scheelite-type NaO4I, -1.5% biaxial strain in the (001) plane by GLLB-SC -> calculated direct gap E_g,dir 4.559 eV
CrNbS4 in Cmmm, No. 65, spins alternating (110) planes by revPBE -> cell volume per atom 18.6 Å³/atom
In3GaP4 in P-43m, No. 215 by LAK (remark: doubtful: it includes the strain energy of another functional's geometry) -> E − E(Amm2 ordering) -8.340 meV/atom
SrCd3F8 in Pm-3m, No. 221, at 4 GPa by PBEsol (remark: without LO-TO splitting) -> highest-frequency Γ mode without LO–TO splitting 407 cm-1
Mg2HfPbO6 in Amm2 by LDA -> cell volume per atom 14.2 Å³/atom
Ge2SnN4 in R3m, No. 160 by PBEsol -> E_f -0.01 eV per atom
TaNiAl2 in I-4m2, No. 119, +1% uniaxial strain along [110] by PW91 -> density of states within about 0.2 eV of the Fermi energy 0.753 states/eV per atom, avg. Fermi velocity v_F 3.160 10⁵ m/s
hcp Hf by r2SCAN -> lowest optical phonon frequency at Γ (imaginary shown as negative) 87.91 cm-1
TiRhAl2 in Pmc21, No. 26 by PBEsol -> calculated energy band gap 0.00 eV
Mn5Co3N2 in Pmm2, No. 25, +1.2% shear strain between [010] and [100] by AM05 (remark: doubtful) -> density of states within about 0.2 eV of the Fermi energy 0.768 states/eV per atom, near-E_F spin polarization 29.27 %, largest atomic spin magnetic moment 3.260 μ_B
Cu3Au3Sn2 in P-6m2, No. 187 by MACE-MPA-0 (machine-learned potential) -> G_VRH 9.56 GPa, modulus of elasticity (Hill average) 27.69 GPa, elastic modulus C11 86.70 GPa, elastic modulus C12 83.09 GPa, elastic modulus C13 89.48 GPa, elastic modulus C33 139.9 GPa
As3Sb in Pm, at 1 GPa by r2SCAN -> cell volume per atom 24.3 Å³/atom
Pb2ScTaO6 in Amm2, No. 38 by SevenNet-l3i5+D3(BJ) (machine-learned potential) -> lowest optical phonon frequency at Γ (imaginary shown as negative) 42.02 cm-1
VPt2NiSi2 in Pmc21, No. 26, on the lattice of VCo2NiSi2 by PBE -> net spin moment 0.13 μB/atom
Ga7Te10 in R32, No. 155, at 8 GPa by PBEsol -> harmonic mean of the directional hole effective masses 0.843 m0
P in Cmce, No. 64, +2.4% biaxial strain in the (010) plane, other dimensions held by PBE+D4 -> density of states within about 0.2 eV of the Fermi energy 0.036 states/eV per atom, E_strain 10.34 meV/atom, average of the two in-plane principal stresses (tension taken as positive) 3.571 GPa
TaWS2Se2, ultrathin sheet, +1% biaxial strain in its plane by PBEsol -> average nearest-neighbor distance 2.462 Å, thickness d from the bottommost to the topmost atom 3.212 Å, shortest Se–X distance (X in the first shell) 2.542 Å, largest Se–ligand distance in the first coordination shell 2.593 Å
Sb7GaAs8 in Pm, No. 6 by LDA -> cell volume per atom 23.9 Å³/atom
Bi4SeS5 in P21/m, No. 11 by PET-OMat-S+D3(BJ) (machine-learned potential) -> cell volume per atom 24.7 Å³/atom
Zn2Hg2S3Se in R3m, No. 160 by PBE (remark: doubtful: the gap is so narrow that the bands may be inverted) -> electron band mass 0.04 m0
HfMoS4 in Pm, No. 6, +2% biaxial strain in the (001) plane, other dimensions held by PBE+D3(BJ) -> average nearest-neighbor distance 2.459 Å, shortest Hf–X distance (X in the first shell) 2.524 Å, largest Hf–ligand distance in the first coordination shell 2.593 Å
AgO4I in I-42m, +1% biaxial strain in the (001) plane, other dimensions held by vdW-DF-C09 (remark: without LO-TO splitting) -> highest-frequency Γ mode without LO–TO splitting 659 cm-1
NaInCl4 in R-3m, No. 166 by PBEsol+D3(BJ) (remark: doubtful) -> harmonic mean of the directional hole effective masses 1.636 m0
Sn3SSe5 in P3m1, No. 156 by PBE0 -> calculated direct gap E_g,dir 2.167 eV; vs observed: Sn3SSe5 (alloy, P-3m1): optical gap 1.41 eV (300 K, piezoreflectance)